Computed values

## stannite CdCu2GeSe4, Bi atom occupying a Cd lattice site, sublattice concentration 1/5
HSE results
calculated width of the largest electronic gap close to E_F: 0.809 eV
calculated electronic gap between occupied and empty levels: 0.169 eV
net magnetic moment of the simulation cell (spin only): 0.999 μB
maximum site-projected spin moment: 0.246 μB
experimental value: undoped CdCu2GeSe4 (I-42m): band gap = 1.29 eV (300 K)

## InK2NaSb2 (#64), neutral In vacancy, supercell size: 24 atoms
DD-RSH-CAM results
remark: doubtful: the moment doesn't fit the electron count, so bands are partly filled on this k-mesh
calculated width of the largest electronic gap close to E_F: 0.471 eV
calculated electronic gap between occupied and empty levels: 0.000 eV
net magnetic moment of the simulation cell (spin only): 2 μB
maximum site-projected spin moment: 0.368 μB

## ordered InP0.375As0.625 (#160)
HSE results
calculated width of the largest electronic gap close to E_F: 0.633 eV
calculated electronic gap between occupied and empty levels: 0.633 eV

## MgSe7Zn6 (#160), neutral Zn vacancy (site 3 of 6), supercell size: 42 atoms
HSE results
calculated width of the largest electronic gap close to E_F: 2.043 eV
calculated electronic gap between occupied and empty levels: 0.000 eV

## MnO6PbTe (#149), F atom occupying an O lattice site, F doping level: 2.78%
HISS results
remark: not the ground state
calculated width of the largest electronic gap close to E_F: 2.760 eV
calculated electronic gap between occupied and empty levels: 2.760 eV
net magnetic moment of the simulation cell (spin only): 19 μB
maximum site-projected spin moment: 3.490 μB

## CdPb5Se3Te3 (#1)
HSE results
calculated width of the largest electronic gap close to E_F: 1.056 eV
calculated electronic gap between occupied and empty levels: 1.056 eV

## BeO (P42/mnm), Se substituting for Be, 1 in 16
r²SCAN results
calculated width of the largest electronic gap close to E_F: 2.200 eV
calculated electronic gap between occupied and empty levels: 2.200 eV
experimental value: undoped BeO (wurtzite, P63mc): band gap = 10.6 eV

## Cs2Ag2ZrS3Se (P1), neutral Zr-on-Ag antisite (site 2 of 2), 36-atom cell
HSE results
calculated width of the largest electronic gap close to E_F: 1.575 eV
calculated electronic gap between occupied and empty levels: 0.967 eV
net magnetic moment of the simulation cell (spin only): 1 μB
maximum site-projected spin moment: 0.195 μB

## M-type GdTaO4 (C2/c), Zr substituting for Gd, 1 in 4
HSE results
calculated width of the largest electronic gap close to E_F: 4.584 eV
calculated electronic gap between occupied and empty levels: 0.202 eV
net magnetic moment of the simulation cell (spin only): 20 μB
maximum site-projected spin moment: 6.932 μB

## Hf3O8Sn (#3), vanadium atom occupying a Hf lattice site (site 1 of 3), sublattice concentration 1/6
GW (G0W0 from r2SCAN) results
remark: doubtful
calculated width of the largest electronic gap close to E_F: 2.076 eV

## Na3FeF6 (P21/c)
HSE12s results
calculated width of the largest electronic gap close to E_F: 6.822 eV
calculated electronic gap between occupied and empty levels: 6.822 eV
maximum site-projected spin moment: 4.346 μB

## O8SiSn6 (#119), Tl atom occupying a Sn lattice site, sublattice concentration 1/12
HSE results
calculated width of the largest electronic gap close to E_F: 1.725 eV
calculated electronic gap between occupied and empty levels: 0.000 eV

## BeLi2SiTe4 (#82), Na atom occupying a Li lattice site (site 1 of 2), sublattice concentration 1/8
r2SCAN0 results
calculated width of the largest electronic gap close to E_F: 3.040 eV
calculated electronic gap between occupied and empty levels: 3.040 eV

## TiN3Cl3 (P-1), O substituting for Cl (site 3 of 3), 16.7% O
MN15 results
remark: doubtful
calculated width of the largest electronic gap close to E_F: 2.932 eV

## Mg2O4Si (#36), Nb atom occupying a Mg lattice site (4-fold site), sublattice concentration 1/12
HSE results
calculated width of the largest electronic gap close to E_F: 4.368 eV
calculated electronic gap between occupied and empty levels: 1.322 eV
net magnetic moment of the simulation cell (spin only): 1 μB
maximum site-projected spin moment: 0.601 μB
experimental value: undoped Mg2O4Si (forsterite, olivine, Pnma): band gap = 8.8 eV (approximate)

## K2NiF4-type Ca2O4Si (#139), Sn atom occupying a Si lattice site, sublattice concentration 1/9
r2SCANh results
calculated width of the largest electronic gap close to E_F: 5.839 eV
calculated electronic gap between occupied and empty levels: 5.839 eV

## Sc4In2AlN7 (Cm)
DSH results
calculated width of the largest electronic gap close to E_F: 2.637 eV
calculated electronic gap between occupied and empty levels: 2.637 eV

## CaAgF4 (C2/c), neutral F interstitial, 24-atom cell
HSE results
calculated width of the largest electronic gap close to E_F: 3.099 eV
calculated electronic gap between occupied and empty levels: 0.880 eV
net magnetic moment of the simulation cell (spin only): 1 μB
maximum site-projected spin moment: 0.641 μB

## melilite CoGe2O7Sr2, Sb atom occupying a Co lattice site, sublattice concentration 1/4
GGA-PBEsol results
calculated width of the largest electronic gap close to E_F: 0.625 eV
calculated electronic gap between occupied and empty levels: 0.000 eV

## Cu4MnSi2S7 (P1), neutral S vacancy (site 4 of 4), 28-atom cell
HISS results
calculated width of the largest electronic gap close to E_F: 2.579 eV
calculated electronic gap between occupied and empty levels: 2.579 eV
net magnetic moment of the simulation cell (spin only): 10 μB
maximum site-projected spin moment: 4.548 μB

## MgO3Si ilmenite, Zr atom occupying a Mg lattice site, sublattice concentration 1/8
DD-r2SCANH results
calculated width of the largest electronic gap close to E_F: 6.160 eV
calculated electronic gap between occupied and empty levels: 3.389 eV
net magnetic moment of the simulation cell (spin only): 2 μB
maximum site-projected spin moment: 1.394 μB
experimental value: undoped MgO3Si (enstatite, Pbca): band gap = 8.8 eV (300 K, normal-incidence specular reflectance)

## Cs3Hg2RbSn2 (#6), neutral Sn vacancy (site 2 of 2), supercell size: 32 atoms
HSE results
calculated width of the largest electronic gap close to E_F: 0.292 eV
calculated electronic gap between occupied and empty levels: 0.000 eV

## HTe2V (#160)
B3LYP results
calculated width of the largest electronic gap close to E_F: 1.708 eV
calculated electronic gap between occupied and empty levels: 1.708 eV

## alpha-LiMgN (#216)
MS2 results
calculated width of the largest electronic gap close to E_F: 2.694 eV
calculated electronic gap between occupied and empty levels: 2.694 eV
experimental value: LiMgN (alloy, Fm-3m): band gap = 3.3 eV

## rhombohedral BaBiO3, Re atom occupying a Bi lattice site (site 1 of 2), sublattice concentration 1/6
HSE12s results
calculated width of the largest electronic gap close to E_F: 1.817 eV
calculated electronic gap between occupied and empty levels: 1.817 eV

## HgZn2S2Te (P3m1)
HSE results
remark: doubtful: the k-mesh, or the interpolation on it, may be too coarse
calculated width of the largest electronic gap close to E_F: 0.283 eV
calculated electronic gap between occupied and empty levels: 0.283 eV

## chalcopyrite GeP2Zn (#122), Cr atom occupying a Zn lattice site, sublattice concentration 1/8
HSE results
calculated width of the largest electronic gap close to E_F: 0.660 eV
calculated electronic gap between occupied and empty levels: 0.000 eV
net magnetic moment of the simulation cell (spin only): 4 μB
maximum site-projected spin moment: 3.601 μB
experimental value: undoped GeP2Zn (I-42d): band gap = 2.0 eV (single crystal, absorption edge and electroreflectance)

## Al3As2InP2 (#1), Si atom occupying a P lattice site (next to 3 Al and 1 In), sublattice concentration 1/12
GGA-PBEsol results
calculated width of the largest electronic gap close to E_F: 0.925 eV
calculated electronic gap between occupied and empty levels: 0.000 eV

## monoclinic wolframite NbO4Sc, In atom occupying a Sc lattice site, sublattice concentration 1/4
revPBE0 results
calculated width of the largest electronic gap close to E_F: 5.908 eV
calculated electronic gap between occupied and empty levels: 5.908 eV
experimental value: NbO4Sc (P2/c): optical gap = 4.8 eV (from a fit with excitons, not a Tauc plot, at room temperature, by diffuse reflectance, on a powder)

## normal spinel Al2MgO4, Te atom occupying a Mg lattice site, sublattice concentration 1/8
r²SCAN results
calculated width of the largest electronic gap close to E_F: 2.444 eV
calculated electronic gap between occupied and empty levels: 2.444 eV

## Cs2Se4Sn2Sr (#12)
DFT-LDA results
calculated width of the largest electronic gap close to E_F: 0.671 eV
calculated electronic gap between occupied and empty levels: 0.671 eV

## CrGaSe3 (#2), Ge atom occupying a Ga lattice site, sublattice concentration 1/6
SCAN+rVV10 results
calculated width of the largest electronic gap close to E_F: 0.272 eV
calculated electronic gap between occupied and empty levels: 0.272 eV